Q: What does PBE+U give for orthorhombic V₃O₇F in Cmmm, orthorhombic?
A: The maximum local spin moment is 0.000 Bohr magnetons.

Q: What does LDA+U give for CuSe2O5 in C2/c (+1.5% biaxial strain in the (010) plane, other dimensions held) (remark: not the ground state)?
A: The maximum local spin moment is 0.000 Bohr magnetons.
Experiment gives unstrained CuSe2O5 (monoclinic, C2/c) an ordered moment of 0.52 μB (single crystal, for Cu, 6 K, single-crystal neutron diffraction).

Task: estimate the PBEsol result for orthorhombic VNbO₄ in Imm2, orthorhombic.
Answer: maximum local spin moment 1.540 Bohr magnetons

Task: estimate the PBE+U result for EuV6Sn6 in P6/mmm.
Answer: maximum local spin moment 6.670 Bohr magnetons

Task: estimate the PBE+U result for monoclinic CuCrP₂O₇ in C2, monoclinic.
Answer: maximum local spin moment 3.130 Bohr magnetons

Q: What does PBE give for orthorhombic K₂CoF₄ in Fmmm, orthorhombic?
A: The maximum local spin moment is 2.493 Bohr magnetons.

Q: What does PBE+U give for rhombohedral Sr₃CrAlO₆ in R3̄c, rhombohedral?
A: The maximum local spin moment is 2.890 Bohr magnetons.

Q: What does PBE+U give for orthorhombic FeNiSiO₄ in Pnma, orthorhombic?
A: The maximum local spin moment is 3.750 Bohr magnetons.

Q: What does PBE+U give for cubic Zn₃Mn₄O₆F₆ in I4̄3m, cubic?
A: The maximum local spin moment is 4.210 Bohr magnetons.

Task: estimate the r2SCAN result for monoclinic LiMn₃O₄ in C2/m, monoclinic.
Answer: maximum local spin moment 4.450 Bohr magnetons

Task: estimate the LAK result for rhombohedral MnCdTe₂ in R3m, rhombohedral (remark: not the ground state).
Answer: maximum local spin moment 4.404 Bohr magnetons

Q: What does PBE give for hexagonal Cr₄CAsP in P6̄2m, hexagonal?
A: The maximum local spin moment is 0.010 Bohr magnetons.